DFT results

triclinic Cd2SnPbGe2P2As2 (#1) (+0.8% biaxial strain in the (100) plane) was studied in DFT (PBEsol) (remark: without LO-TO splitting), where its highest Γ-point phonon frequency equals 317 cm^-1. orthorhombic In4GaAs5 (#44) was studied in PET-OMat-S (machine-learned potential) (remark: without LO-TO splitting), where its highest Γ-point phonon frequency equals 228 cm^-1. When In0.8Ga0.2As (alloy, F-43m) is measured, the highest zone-centre phonon is 250 cm⁻¹ (far-infrared reflectivity). trigonal YTlSnI6 (#149) was studied in DFT (PBEsol) (remark: without LO-TO splitting), where its highest Γ-point phonon frequency equals 161 cm^-1. rhombohedral Ba2OsBiO6 (#148) (at 1.5 GPa) was studied in r2SCAN meta-GGA (remark: not the ground state; without LO-TO splitting), where its highest Γ-point phonon frequency equals 743 cm^-1. orthorhombic K2TlCl3 (#71) (+1.5% biaxial strain in the (100) plane) was studied in DFT-LDA (remark: without LO-TO splitting), where its highest Γ-point phonon frequency equals 165 cm^-1. Within r2SCAN meta-GGA, rhombohedral NaBiSn2O6 (#146) (remark: without LO-TO splitting) is found to have a highest Γ-point phonon frequency of 736 cm^-1. Within DFT (PBEsol), trigonal Mo2W7 (#164) (remark: without LO-TO splitting) is found to have a highest Γ-point phonon frequency of 235 cm^-1. Within PET-OMat-S (machine-learned potential), RbCrF6 (R-3) (remark: without LO-TO splitting) is found to have a highest Γ-point phonon frequency of 641 cm^-1.